DFT results

- FePtF6 (R-3): SevenNet-l3i5 (machine-learned potential) Hill shear modulus 15.65 GPa, Young's modulus (Voigt–Reuss–Hill average) 37.77 GPa, c11 39.07 GPa, c12 3.36 GPa, c13 18.52 GPa, c33 39.90 GPa
- hafnium pentatelluride (Cmcm), uniaxial strain ε = +1.5% along [001]: rev-vdW-DF2 volume per atom 33.5 A^3/atom; vs measured: unstrained HfTe5 (Cmcm): volume = 32.95 Å³/atom (diffraction)
- Sr2NiTeO6 (Immm), FM configuration: HSE06 magnetic moment per atom 0.20 μB per atom
- InMgSb (R3m), -1.2% (0001) biaxial strain: PET-OMat-S (machine-learned potential) volume per atom 28.3 A^3/atom
- LiZnCdGaSe4 (I-4), +2.25% (110) biaxial strain: mTASK electron effective mass m* 0.25 mₑ
- Na2TiWN4 (I-4): PBEsol0+SOC min. optical phonon freq. at Γ (imag. as negative) 130.8 cm-1
- Sn2VSe5S (Cm): MS-PBEl (remark: doubtful: it includes the strain energy of another functional's geometry) E_f -0.39 eV atom⁻¹
- ZrPd2O6 (P-31m): mBEEF mh* (harmonic average over directions) 1.508 mₑ
- C2MgN2Se2 (P21/c), at 3 GPa: rVV10 (remark: doubtful) electron effective mass m* 1.22 mₑ
- RuAsSe (P21/c): GLLB-SC calculated min. direct gap 1.389 eV
- trinickel phosphide (I-4), uniaxial strain ε = +2.4% along [001]: PBEsol density of electronic states g(E) within roughly 0.4 eV on either side of the Fermi level 0.644 states/eV per atom, strain energy 2.770 meV/atom, uniaxial stress (tension positive) 3.591 GPa
- HfSn2PtS8 (P3m1), ε_biax = +3.6% in the (0001) plane, all other strains zero: B1WC strong-absorption edge at α = 10 × 10⁴ cm⁻¹ 2.264 eV, optical reflectance for 589 nm light 30.13 %, refractive index at 589 nm 3.429, optical constant k at λ = 589 nm 0.122, refractive index at 193 nm 2.541, optical constant k at λ = 193 nm 1.841
- Pb2CdSnTe4 (R-3m): WC (remark: doubtful: the gap is so narrow that the bands may be crossed or inverted) calculated band gap 0.14 eV
- Ga3NSb2 (P3m1): PBEsol density of electronic states g(E) within roughly 0.4 eV on either side of the Fermi level 0.238 states/eV per atom
- Lu3PBi2 (P-3m1), -0.75% (0001) biaxial strain: PBEsol calculated band gap 0.00 eV
- CaB2S4 (I4/m): MS2 E_f -0.97 eV atom⁻¹
- ZrHfSnTe6 (P3m1): r2SCAN density of electronic states g(E) within roughly 0.2 eV on either side of the Fermi level 0.207 states/eV per atom
- K2BiSbO4 (C2): r2SCAN E_f -1.57 eV atom⁻¹
- Mg2In3 (R-3m), -1.5% biaxial strain in the (11-20) plane: PBEsol density of electronic states g(E) within roughly 0.2 eV on either side of the Fermi level 0.361 states/eV per atom, mean in-plane stress (negative in compression) -1.372 GPa
- MnAl12 (Im-3), +0.75% uniaxial strain along [111]: MACE-MPA-0 (machine-learned potential) volume per atom 15.8 A^3/atom
- V3Ru2Fe2 (C2/m), FM configuration: r2SCAN highest spin magnetic moment among all atomic sites 2.666 μ_B
- InAlPAs (Pmm2), at 6 GPa: PBEsol calculated min. direct gap 1.383 eV
- Ge3Si4C3 (Cm), +0.5% (100) biaxial strain: PBEsol density of electronic states g(E) within roughly 0.2 eV on either side of the Fermi level 0.110 states/eV per atom, strain energy 0.266 meV/atom, mean in-plane stress (negative in compression) 0.685 GPa
- Ti3Ni3PtAs4 (Cm): GW (G0W0@r²SCAN) calculated min. direct gap 1.181 eV